First-principles data

Crystal  Symmetry  Method  Computed band gap [eV]  experiment
Ru2Nb3O10  P42/mnm  r2SCANh  0.70  -
PtK3HS2O6Cl2  Cmc21  GW (G0W0@r2SCAN)  6.02  -
Bi3SbS6  Cm  HSE  1.75  -
CdSiTe3  C2/m  G0W0 with spin-orbit coupling  0.96  -
LiHg2Cd8RuS12  P1  HSE  1.41  -
SbB3O6  P212121  HSE  6.09  -
Al9Cu2Y3  Immm  r²SCAN  0.00  -
Zn3SrO4  Cmc21  HSE  3.03  -
Rb2HfTe3  C2/m  r2SCAN+rVV10  1.68  -
InCa4TlLi2O8  I4mm  HSE  1.04  -
Sn2SiSe4  P212121  G0W0 with spin-orbit coupling  2.15  -
Au7Be4AgO16  C2/m  r2SCAN+rVV10  1.04  -
BaSiH4  Pnma  G0W0 with spin-orbit coupling  3.11  -
Ba2(SO4)2·H2O  P21  HSE  7.74  -
ScTlTe2  R-3m  r2SCAN+rVV10  0.16  -
Sn4HfMg3I18  P3  HSE  2.56  -
Sc2MgO4  Fd-3m  HSE  5.73  -
YBiO3  P4/nmm  G0W0 with spin-orbit coupling  1.50  YBiO3 (defective fluorite-type cubic, Fm-3m): smallest direct gap = 3.6 eV (film, spectroscopic ellipsometry and optical transmission)
CuSi2N3  Cc  DD-r2SCANH with spin-orbit coupling  3.26  -
ordered PbZr0.25Ti0.75O3  I4mm  r2SCANh  3.18  -
IrSiP  Pmn21  HSE  0.44  -
ScKTe2  R-3m  HSE  1.61  -
V12CuAg11F72  P2/m  HSE  0.08  -
Al2ZnAs2Te  Cc  HSE  2.24  -